Q: What does DFT-PBEsol give for ordered Hf₀.₄Zr₀.₆O₂ in I4/mmm (remark: without LO-TO splitting)?
A: The highest Γ-point phonon frequency is 686 cm⁻¹.

Task: estimate the PET-OMat-S (machine-learned potential) result for In₂BiSbTe₄ in C2/m (remark: without LO-TO splitting).
Answer: highest Γ-point phonon frequency 113 cm⁻¹

Q: What does PET-OMAD-S (machine-learned potential) give for zincblende tin carbide (remark: without LO-TO splitting)?
A: The highest Γ-point phonon frequency is 554 cm⁻¹.

Q: What does SevenNet-l3i5 (machine-learned potential) give for CoRu₃Ni₂Si₃ in I-4m2 (remark: without LO-TO splitting)?
A: The highest Γ-point phonon frequency is 343 cm⁻¹.

Task: estimate the DFT-PBE result for AuCuSnSb in P3m1 (remark: without LO-TO splitting).
Answer: highest Γ-point phonon frequency 186 cm⁻¹

In the lab, unstrained LiNbO3 (R-3) shows a highest zone-centre phonon of 738 cm⁻¹ (powder, Raman scattering).
Q: What does DFT-PBEsol give for ferroelectric LiNbO3 in R3c (-1.5% biaxial strain in the (10-10) plane, other dimensions held) (remark: without LO-TO splitting)?
A: The highest Γ-point phonon frequency is 889 cm⁻¹.

In experiments on InSb (zincblende, F-43m), the highest zone-centre phonon is 179.6 cm⁻¹ (300 K, polarized micro-Raman).
Q: What does DFT-PBEsol give for wurtzite indium antimonide (remark: without LO-TO splitting)?
A: The highest Γ-point phonon frequency is 175 cm⁻¹.

Task: estimate the rev-vdW-DF2 result for ordered Sn₀.₂Ge₀.₈S₀.₂Se₀.₈ in C2/m (remark: without LO-TO splitting).
Answer: highest Γ-point phonon frequency 177 cm⁻¹

Task: estimate the SevenNet-l3i5 (machine-learned potential) result for HfGeSi2O8 in P2 (remark: without LO-TO splitting).
Answer: highest Γ-point phonon frequency 886 cm⁻¹

Task: estimate the SevenNet-l3i5 (machine-learned potential) result for Co₃Cu₃Sn₂ in R-3m (remark: without LO-TO splitting).
Answer: highest Γ-point phonon frequency 236 cm⁻¹

Q: What does SevenNet-l3i5 (machine-learned potential) give for RbNaPb2Br6 in P4/mmm (remark: without LO-TO splitting)?
A: The highest Γ-point phonon frequency is 146 cm⁻¹.

Task: estimate the DFT-PBEsol result for SnNbGe2 in Pmm2 (remark: without LO-TO splitting).
Answer: highest Γ-point phonon frequency 283 cm⁻¹

When unstrained GaN (F-43m) is measured, the highest zone-centre phonon is 552 cm⁻¹.
Task: estimate the Tersoff (force field) result for beta-gallium nitride (-2.4% biaxial strain in the (110) plane) (remark: without LO-TO splitting).
Answer: highest Γ-point phonon frequency 826 cm⁻¹

As measured, NaCl (Fm-3m) has a highest zone-centre phonon of 164 cm⁻¹ (film, far-infrared transmission).
Task: estimate the DFT-PBEsol result for sodium chloride (remark: without LO-TO splitting).
Answer: highest Γ-point phonon frequency 167 cm⁻¹

Measurements on unstrained MgO (rocksalt, Fm-3m) find a highest zone-centre phonon of 401 cm⁻¹ (powder, IR absorption).
Task: estimate the rigid-ion Morse (force field) result for wurtzite magnesium oxide (+2% biaxial strain in the (10-10) plane) (remark: without LO-TO splitting).
Answer: highest Γ-point phonon frequency 606 cm⁻¹

As measured, unstrained ThTi2O6 (brannerite (monoclinic), C2/m) has a highest zone-centre phonon of 765 cm⁻¹ (ceramic, Raman spectroscopy).
Q: What does DFT-PBEsol give for thorium titanate in C2/c (+1% uniaxial strain along [010], other dimensions held) (remark: without LO-TO splitting)?
A: The highest Γ-point phonon frequency is 715 cm⁻¹.

Q: What does PBEsol+D3 give for ordered Mg₀.₅Zn₀.₅O in R-3m (remark: without LO-TO splitting)?
A: The highest Γ-point phonon frequency is 634 cm⁻¹.

Q: What does PET-OMAD-S+D3(BJ) (machine-learned potential) give for PbSi₅C₆ in Cm (remark: without LO-TO splitting)?
A: The highest Γ-point phonon frequency is 919 cm⁻¹.

In experiments on unstrained Si (diamond cubic, Fd-3m), the highest zone-centre phonon is 520 cm⁻¹ (single crystal, micro-Raman).
Task: estimate the EDIP (force field) result for silicon-III (-2% biaxial strain in the (001) plane) (remark: without LO-TO splitting).
Answer: highest Γ-point phonon frequency 559 cm⁻¹

Q: What does MACE-MPA-0 (machine-learned potential) give for Ni₃Ag₂Cu₃Pd₄ in P3m1 (remark: without LO-TO splitting)?
A: The highest Γ-point phonon frequency is 226 cm⁻¹.

Measurements on unstrained CuI (F-43m) find a highest zone-centre phonon of 126 cm⁻¹ (300 K, inelastic neutron scattering).
Task: estimate the DFT-PBE result for wurtzite CuI in P63mc (+1.6% uniaxial strain along [0001]) (remark: without LO-TO splitting).
Answer: highest Γ-point phonon frequency 130 cm⁻¹

Q: What does DFT-r2SCAN give for CsCl-type lithium auride in Pm-3m (remark: without LO-TO splitting)?
A: The highest Γ-point phonon frequency is 332 cm⁻¹.

Task: estimate the DFT-PBEsol result for CdZn₂O₃ in I-4m2 (+1.5% biaxial strain in the (001) plane, other dimensions held) (remark: without LO-TO splitting).
Answer: highest Γ-point phonon frequency 488 cm⁻¹

Task: estimate the MACE-MPA-0 (machine-learned potential) result for TaNbW2 in P2/m (remark: without LO-TO splitting).
Answer: highest Γ-point phonon frequency 224 cm⁻¹

Task: estimate the DFT-PBEsol result for LuNi₂Si₂ in I4/mmm (-3% biaxial strain in the (001) plane) (remark: without LO-TO splitting).
Answer: highest Γ-point phonon frequency 443 cm⁻¹

Q: What does PET-OMAD-S (machine-learned potential) give for AgCuO in Cmme (remark: without LO-TO splitting)?
A: The highest Γ-point phonon frequency is 679 cm⁻¹.

Q: What does DFT-PBEsol give for ordered In₀.₅Ga₀.₅P₀.₅As₀.₅ in R3m (+1.5% uniaxial strain along [0001]) (remark: without LO-TO splitting)?
A: The highest Γ-point phonon frequency is 309 cm⁻¹.

In experiments on unstrained WS2 (P63/mmc), the highest zone-centre phonon is 438.3 cm⁻¹ (powder, 300 K, infrared reflectance).
Task: estimate the PBE+D3(BJ) result for WS2 in P63/mmc (+4.5% uniaxial strain along [1-100], other dimensions held) (remark: without LO-TO splitting).
Answer: highest Γ-point phonon frequency 427 cm⁻¹

Task: estimate the SevenNet-l3i5 (machine-learned potential) result for CsRbFCl in P4mm (remark: without LO-TO splitting).
Answer: highest Γ-point phonon frequency 161 cm⁻¹

Q: What does MACE-MPA-0 (machine-learned potential) give for TlSbTi₂O₆ in Amm2 (remark: without LO-TO splitting)?
A: The highest Γ-point phonon frequency is 638 cm⁻¹.

Q: What does PET-OMat-S (machine-learned potential) give for purple plague (AuAl₂) in Fm-3m (remark: without LO-TO splitting)?
A: The highest Γ-point phonon frequency is 232 cm⁻¹.

Task: estimate the PET-OMat-S (machine-learned potential) result for BiCuSeO in P4/nmm (remark: without LO-TO splitting).
Answer: highest Γ-point phonon frequency 410 cm⁻¹